1. TiGeTe (space group P4/nmm, #129): GGA-PBEsol bulk modulus 101 GPa
2. NaYSSe (space group R3m, #160): PET-OMat-S (machine-learned potential) bulk modulus 41 GPa
3. Co2PdPtNi8 (space group C2/m, #12): PET-OMat-S (machine-learned potential) bulk modulus 185 GPa
4. Ag3ScIn2Se6 (space group C2/m, #12): PET-OMat-S (machine-learned potential) bulk modulus 43 GPa
5. BaPbTi3O8 (space group Cm, #8): GGA-PBEsol bulk modulus 91 GPa
6. RuCuAl4 (space group R-3m, #166): PET-MAD-S 1.6 (machine-learned potential) bulk modulus 113 GPa
7. Mn4ZnAl (space group Cmmm): GGA-PBEsol bulk modulus 220 GPa
8. AgAlTe2 (space group P-4m2, #115): GGA-PBEsol bulk modulus 50 GPa
9. fluorite-type SrF2: PET-OMAD-S (machine-learned potential) bulk modulus 74 GPa [experimental value: bulk modulus 71.4 GPa (at 298 K, by ultrasonic pulse superposition, on a single crystal)]
10. YGaO3 (space group R3c, #161): LDA bulk modulus 177 GPa
11. MoNiAl2 (space group Fm-3m): AM05 bulk modulus 171 GPa
12. Mo2Ag2Cu (space group I4mm, #107): EAM (force field) (remark: doubtful: it relaxed to a cell whose proportions differ from the given one's by over 8%) bulk modulus 122 GPa
13. Sr2YLuAg2Se6 (space group Cm): PET-MAD-S 1.6 (machine-learned potential) bulk modulus 53 GPa
14. AgGaI4 (space group I-4, #82): MACE-MPA-0 (machine-learned potential) bulk modulus 6 GPa
15. TiTaCd2 (space group P4/mmm): GGA-PBEsol bulk modulus 116 GPa
16. ZnSbAs (space group P3m1, #156): HSE bulk modulus 57 GPa
17. Sr2Ca2Zn2P2BiSb (space group Cm): GGA-PBEsol bulk modulus 44 GPa
18. La3CoSb (space group Pm-3m, #221): MACE-MPA-0 (machine-learned potential) bulk modulus 46 GPa
19. Ga4AlBSb6 (space group P3m1, #156): PET-MAD-S 1.6 (machine-learned potential) bulk modulus 54 GPa
20. Ta2P3 (space group P-6m2, #187): HSE bulk modulus 160 GPa
21. Hf5ScRu4Ga2 (space group I4/mmm): PET-OMat-S (machine-learned potential) bulk modulus 147 GPa
22. ordered Al0.8Ga0.2N (space group R-3m, #166): PET-MAD-S 1.6 (machine-learned potential) bulk modulus 242 GPa
23. Hf3Nb3Pd2 (space group Immm, #71): GGA-PBEsol bulk modulus 156 GPa
24. MgPd5 (space group Cmmm, #65): HISS bulk modulus 146 GPa